[PBE] WMoGeSi3 (Amm2), +1% uniaxial strain along [100]: energy relative to the unstrained cell = 1.671 meV/atom, uniaxial stress, positive in tension = 3.902 GPa
[vdW-DF-cx] PtGe2 (No. 191): density of states within about 0.2 eV of the Fermi level = 0.731 states/eV per atom, mean Fermi velocity = 5.654 10⁵ m/s
[PBE+U] Eu2YNi9Ga6 (No. 191): lattice constant a = 9.058 Å, lattice constant c = 3.942 Å
[CHGNet 0.3.0 (machine-learned potential)] Si3Ge2Sn (No. 156), ε_[0001] = +0.5%, uniaxial: energy relative to the unstrained cell = 0.044 meV/atom, uniaxial stress, positive in tension = 0.164 GPa
[rSCAN] AlIn2GaAs4 (No. 111): hole mass (harmonic mean over directions) = 0.117 m_e
[PET-MAD-S 1.6 (machine-learned potential)] HfV4C3 (P63/mmc): volume = 11.2 Å³ per atom
[r²SCAN] NaInTe2 (No. 140), under 0.5 GPa: change in volume = -2.204 %
[PW91] CdSn3O4, sheet: formation energy = -1.18 eV per atom
[PBEsol] tetragonal MoSi2: lattice constant a = 3.189 Å, lattice constant c = 7.818 Å, density = 6.356 g/cm³, mean distance to the nearest neighbour = 2.586 Å, shortest distance from Mo to its first shell of neighbours = 2.598 Å, longest distance from Mo to its first shell of neighbours = 2.619 Å; vs observed: a = 3.206, c = 7.846 Å (C11b), density 6.26 g/cm³ (theoretical full density)
[MACE-MPA-0 (machine-learned potential)] Cd2InO (No. 63): formation energy = -0.47 eV per atom
[PBE+D3(BJ)] Hg2ZnS3 (C2): formation energy = -0.38 eV per atom
[PBEsol] hexagonal La2O3 (No. 164), ε_[1-100] = -1.5%, uniaxial: lattice constant a = 3.870 Å, lattice constant c = 6.062 Å, density = 6.801 g/cm³, mean distance to the nearest neighbour = 2.401 Å, shortest distance from O to its first shell of neighbours = 2.342 Å, longest distance from O to its first shell of neighbours = 2.724 Å; vs observed: unstrained La2O3 (P-3m1): density 6500 kg/m³; unstrained La2O3 (hexagonal, P-3m1): a = 3.94, c = 6.13 Å
[optB86b-vdW] MnCd2S3 (I-4m2): largest spin moment on one atom = 4.004 μB
[MACE-MPA-0+D3(BJ) (machine-learned potential)] Pb2TiSnO6 (P4/mmm): bulk modulus = 170 GPa
[r²SCAN] Li2PbGeS4 (No. 82): theoretical band gap = 1.51 eV; vs observed: Li2PbGeS4 (tetragonal, I-42m): band gap 2.41 eV
[rigid-ion Morse (force field)] SnGeO4 (No. 65), ε_[010] = +1.5%, uniaxial: lowest optical phonon at the zone centre (negative if imaginary) = 158.0 cm⁻¹
[SevenNet-l3i5 (machine-learned potential)] CuAlTe2 (No. 166): formation energy = -0.15 eV per atom
[PBE+D3(BJ)] In6Ga2Se5S3 (No. 156), ε_[1-100] = +3%, uniaxial: lattice constant a = 3.989 Å, lattice constant c = 32.20 Å, density = 5.031 g/cm³, mean distance to the nearest neighbour = 2.574 Å, shortest distance from Ga to its first shell of neighbours = 2.524 Å, longest distance from Ga to its first shell of neighbours = 2.632 Å
[MACE-MPA-0 (machine-learned potential)] L12 Ni3Fe, under 2.5 GPa (remark: without LO-TO splitting): highest zone-center phonon = 276 cm⁻¹
[PBE] KH3F4 (No. 167), ε_[1-100] = +4.5%, uniaxial: energy relative to the unstrained cell = 2.059 meV/atom, uniaxial stress, positive in tension = 1.126 GPa
[rSCAN] PbHfO3 (I4/m) (remark: doubtful: it includes the strain energy of another functional's geometry): formation energy = -2.82 eV per atom
[PBE] Sc3SbSe3Te3 (No. 8) (remark: doubtful: it includes the strain energy of another functional's geometry): formation energy = -1.08 eV per atom
[PBEsol] HfWTi2O8 (No. 47), (001) in-plane biaxial strain of +0.8%: energy relative to the unstrained cell = 2.267 meV/atom, mean in-plane stress, positive in tension = 4.448 GPa
[PBE] Pb2ZrSnO6 (P4/mmm): electron effective mass = 0.29 electron masses
[LDA] NiAs-type MoN (P63/mmc): density of states within about 0.2 eV of the Fermi level = 0.469 states/eV per atom, mean Fermi velocity = 6.914 10⁵ m/s
[r2SCAN+D3(BJ)] BiSbS3 (No. 8) (remark: doubtful: it includes the strain energy of another functional's geometry): formation energy = -0.37 eV per atom
[PET-MAD-S 1.6+D3(BJ) (machine-learned potential)] BiSbSeTe2 (No. 160), under 6 GPa: lowest optical phonon at the zone centre (negative if imaginary) = 52.31 cm⁻¹
[PBEsol] AgMnF3 (Pm-3m) (remark: not the ground state): largest spin moment on one atom = 4.332 μB
[LAK] B2 MgPd, ε_[001] = +3%, uniaxial: volume = 16.4 Å³ per atom; vs observed: unstrained MgPd (Pm-3m): volume 15.19 Å³/atom (diffraction)
[PBE] TaN (P63/mmc): volume = 10.6 Å³ per atom; vs observed: volume 9.89 Å³/atom (diffraction)
[r²SCAN] NiZnSn2 (No. 164) (remark: without LO-TO splitting): highest zone-center phonon = 227 cm⁻¹
[LDA] Ga4TeSe2S (R3m): lowest optical phonon at the zone centre (negative if imaginary) = 20.89 cm⁻¹